{"formula": "O3-type sodium cobalt oxide", "expt.": "thermal conductivity = 37 W/(m K) (in the basal plane, 300 K)", "xc": "Boltzmann equation in r2SCAN+U", "wave-like tunneling fraction of the lattice thermal conductivity at 300 K from the Boltzmann transport equation with r2SCAN+U [%]": 0.45, "κL,max/κL,min (r2SCAN+U, 300 K)": 3.29, "r2SCAN+U phonon thermal conductivity at 300 K in the direction of poorest heat conduction [W/m·K]": 16.11, "mean relative phonon linewidth at 300 K (r2SCAN+U) [%]": 0.8, "average lattice thermal conductivity at 300 K from the Boltzmann transport equation with r2SCAN+U [W/m·K]": 40.71}
{"formula": "Ca6MnAl(BO3)6", "sg": "P-1", "xc": "Boltzmann equation in r2SCAN+U", "wave-like tunneling fraction of the lattice thermal conductivity at 300 K from the Boltzmann transport equation with r2SCAN+U [%]": 41.54, "mean phonon Γ/ω at 300 K (r2SCAN+U BTE) [%]": 4.06}
{"formula": "CaNi(CO3)2", "sg": "R-3", "xc": "Boltzmann equation in r2SCAN+U", "wave-like tunneling fraction of the lattice thermal conductivity at 300 K from the Boltzmann transport equation with r2SCAN+U [%]": 5.08, "mean phonon Γ/ω at 300 K (r2SCAN+U BTE) [%]": 1.72}
{"formula": "mercury(I) tungstate", "sg": "C2/c, monoclinic", "xc": "Boltzmann equation in r2SCAN+U+rVV10", "wave-like tunneling fraction of the lattice thermal conductivity at 300 K from the Boltzmann transport equation with r2SCAN+U [%]": 7.67, "smallest principal value of the lattice thermal conductivity tensor at 300 K from the Boltzmann transport equation with r²SCAN+U [W/m·K]": 0.99, "ratio of maximum to minimum directional lattice thermal conductivity at 300 K from the Boltzmann transport equation with r2SCAN+U": 4.01, "mean phonon Γ/ω at 300 K (r2SCAN+U BTE) [%]": 2.70, "average lattice thermal conductivity at 300 K from the Boltzmann transport equation with r2SCAN+U [W/m·K]": 2.23}
{"formula": "Ba2MgCoCr2F14", "sg": "C2/c", "xc": "Boltzmann equation in r2SCAN+U", "wave-like tunneling fraction of the lattice thermal conductivity at 300 K from the Boltzmann transport equation with r2SCAN+U [%]": 54.28, "mean relative phonon linewidth at 300 K (r2SCAN+U) [%]": 7.1}
{"formula": "BaCu2O2", "sg": "I41/amd, tetragonal", "xc": "Boltzmann equation in r2SCAN+U", "wave-like tunneling fraction of the lattice thermal conductivity at 300 K from the Boltzmann transport equation with r2SCAN+U [%]": 10.89, "ratio of maximum to minimum directional lattice thermal conductivity at 300 K from the Boltzmann transport equation with r2SCAN+U": 1.30, "smallest principal value of the lattice thermal conductivity tensor at 300 K from the Boltzmann transport equation with r²SCAN+U [W/m·K]": 2.23, "mean phonon Γ/ω at 300 K (r2SCAN+U BTE) [%]": 4.30, "mean phonon thermal conductivity κph at 300 K calculated using r2SCAN with a Hubbard U correction [W/m·K]": 2.68}
{"formula": "MgScTi(PO4)3", "sg": "R3c, rhombohedral", "xc": "Boltzmann equation in r2SCAN+U", "wave-like tunneling fraction of the lattice thermal conductivity at 300 K from the Boltzmann transport equation with r2SCAN+U [%]": 33.30, "ratio of maximum to minimum directional lattice thermal conductivity at 300 K from the Boltzmann transport equation with r2SCAN+U": 1.10, "smallest principal value of the lattice thermal conductivity tensor at 300 K from the Boltzmann transport equation with r²SCAN+U [W/m·K]": 2.16, "mean phonon Γ/ω at 300 K (r2SCAN+U BTE) [%]": 3.37, "mean phonon thermal conductivity κph at 300 K calculated using r2SCAN with a Hubbard U correction [W/m·K]": 2.31}
{"formula": "MnCrF5", "sg": "C2/c, monoclinic", "xc": "Boltzmann equation in r2SCAN+U", "wave-like tunneling fraction of the lattice thermal conductivity at 300 K from the Boltzmann transport equation with r2SCAN+U [%]": 32.15, "mean phonon Γ/ω at 300 K (r2SCAN+U BTE) [%]": 7.73}
{"formula": "cupric chromite", "sg": "I41/amd, tetragonal", "xc": "Boltzmann equation in r2SCAN+U", "wave-like tunneling fraction of the lattice thermal conductivity at 300 K from the Boltzmann transport equation with r2SCAN+U [%]": 7.65, "mean phonon Γ/ω at 300 K (r2SCAN+U BTE) [%]": 2.56}
{"formula": "Li3Ni5O10", "sg": "P1, triclinic", "xc": "Boltzmann equation in r2SCAN+U", "wave-like tunneling fraction of the lattice thermal conductivity at 300 K from the Boltzmann transport equation with r2SCAN+U [%]": 7.10, "mean relative phonon linewidth at 300 K (r2SCAN+U) [%]": 1.8}
{"formula": "MgV5O10", "sg": "P1, triclinic", "xc": "Boltzmann equation in r2SCAN+U", "wave-like tunneling fraction of the lattice thermal conductivity at 300 K from the Boltzmann transport equation with r2SCAN+U [%]": 19.51, "mean phonon Γ/ω at 300 K (r2SCAN+U BTE) [%]": 4.17}
{"formula": "manganotapiolite (manganese(II) tantalate)", "xc": "Boltzmann equation in r2SCAN+U", "wave-like tunneling fraction of the lattice thermal conductivity at 300 K from the Boltzmann transport equation with r2SCAN+U [%]": 10.00, "mean phonon Γ/ω at 300 K (r2SCAN+U BTE) [%]": 3.10}
{"formula": "MnTi2O2(PO4)2", "sg": "P21/c, monoclinic", "xc": "Boltzmann equation in r2SCAN+U", "wave-like tunneling fraction of the lattice thermal conductivity at 300 K from the Boltzmann transport equation with r2SCAN+U [%]": 14.16, "mean phonon Γ/ω at 300 K (r2SCAN+U BTE) [%]": 2.08}
{"formula": "MgVO3", "sg": "Cmcm", "xc": "Boltzmann equation in r2SCAN+U", "wave-like tunneling fraction of the lattice thermal conductivity at 300 K from the Boltzmann transport equation with r2SCAN+U [%]": 2.51, "mean relative phonon linewidth at 300 K (r2SCAN+U) [%]": 1.7}
{"formula": "BaCr2O6", "sg": "Cmcm, orthorhombic", "xc": "Boltzmann equation in r2SCAN+U", "wave-like tunneling fraction of the lattice thermal conductivity at 300 K from the Boltzmann transport equation with r2SCAN+U [%]": 14.24, "mean phonon Γ/ω at 300 K (r2SCAN+U BTE) [%]": 3.51}